{"formula": "Ga2 N4 Si1 Zn1", "sg": "No. 33", "xc": "r²SCAN", "volume [Å³ per atom]": 10.8}
{"formula": "Ba2 Sb2 Zn1", "sg": "No. 72", "case": "(120) facet", "xc": "r²SCAN", "surface energy [J/m²]": 0.46}
{"formula": "Bi3 In3 Na2", "sg": "No. 156", "xc": "r²SCAN", "net moment [μB per atom]": 0.00}
{"formula": "Fe1 P2 Zn1", "sg": "No. 194", "xc": "r²SCAN", "volume [Å³ per atom]": 15.1}
{"formula": "SrInO2(NO2)", "sg": "P21/m", "xc": "r²SCAN", "density [g/cm³]": 4.76, "energy above competing phases [meV/atom]": 147, "cohesive energy [eV/atom]": 4.50}
{"formula": "C5 Ta1 W4", "sg": "No. 38", "xc": "r²SCAN", "net moment [μB per atom]": 0.00}
{"formula": "Ca1 Fe2 O3", "sg": "No. 59", "xc": "r2SCAN+U", "largest atomic moment [μB]": 3.35, "magnetisation [T]": 0.00, "lead of parallel spins over the best other order [meV per magnetic atom]": -41}
{"formula": "NiSiB2O6", "sg": "C2/c", "xc": "r2SCAN+U", "largest atomic moment [μB]": 1.69, "magnetisation [T]": 0.00, "lead of parallel spins over the best other order [meV per magnetic atom]": -1}
{"formula": "Ge1 Pt1 Rh4 Zn4", "sg": "No. 166", "xc": "r²SCAN", "shear modulus [GPa]": 84, "Young's modulus [GPa]": 221}
{"formula": "F6 Ge1 Pb1", "sg": "No. 148", "xc": "r²SCAN", "mean voltage with Li down to 1.5 V [V]": 2.76, "capacity for Li down to 1.5 V [mAh/g]": 408, "change of volume with Li down to 1.5 V [%]": 26}
{"formula": "MnCo4Ru2B5", "sg": "P-3m1", "xc": "r²SCAN", "volume [Å³ per atom]": 9.8}
{"formula": "Co1 Si1", "sg": "No. 62", "xc": "r²SCAN", "largest atomic moment [μB]": 0.71, "magnetisation [T]": 0.00, "lead of parallel spins over the best other order [meV per magnetic atom]": -31}
{"formula": "O3 Ti2", "sg": "No. 15", "case": "double counting: following, kelvin: 600", "xc": "r2SCAN+DMFT at 600 K", "magnetic ions' share of the states at the poorer edge of the gap by DMFT, taken as 0 if there is no gap or a wide band sets it [%]": 0.00}
{"formula": "Mg3Sb2", "sg": "I-42d", "case": "no spin", "experiment": "Mg3Sb2 (P-3m1): volume 26.18 Å³/atom (diffraction)", "xc": "r2SCAN+rVV10", "volume [Å³ per atom]": 29.2}
{"formula": "Co1 N5 Ti2 W1", "sg": "No. 2", "xc": "r²SCAN", "largest atomic moment [μB]": 1.79, "lead of parallel spins over the best other order [meV per magnetic atom]": -15}
{"formula": "H13 Sr2 Th4", "sg": "No. 25", "xc": "the RPA on the volume (on r2SCAN's orbitals)", "volume by the RPA [Å³ per atom]": 13.21}
{"formula": "K2 Mo2 O7", "sg": "No. 15", "case": "(110) facet", "xc": "r²SCAN", "surface energy [J/m²]": 0.25}
{"formula": "Fe1 O3 Sb1", "sg": "No. 160", "xc": "r2SCAN+U+rVV10", "shear modulus [GPa]": 33, "Young's modulus [GPa]": 90}
{"formula": "Ga2 Ni2 O5", "sg": "No. 123", "xc": "r2SCAN+U", "volume [Å³ per atom]": 12.6}
{"formula": "La2ScSi", "sg": "I4/mmm", "xc": "r²SCAN", "remark": "the magnetic order is undecided", "net moment [μB per atom]": 0.14}
{"formula": "Bi3 Rh1 Ti1", "sg": "No. 65", "case": "double counting: fixed, kelvin: 600", "xc": "PBEsol+DMFT at 600 K with a fixed double counting", "magnetic ions' share of the states at the poorer edge of the gap by DMFT, taken as 0 if there is no gap or a wide band sets it [%]": 0.00}
{"formula": "Fe1 La2 S4", "sg": "No. 227", "xc": "r2SCAN+rVV10", "net moment [μB per atom]": 0.00}
{"formula": "Co1 Mg1 Te3", "sg": "No. 123", "xc": "r2SCAN+rVV10", "volume [Å³ per atom]": 23.5}
{"formula": "downeyite (SeO2)", "xc": "r2SCAN+rVV10", "net moment [μB per atom]": 0.00}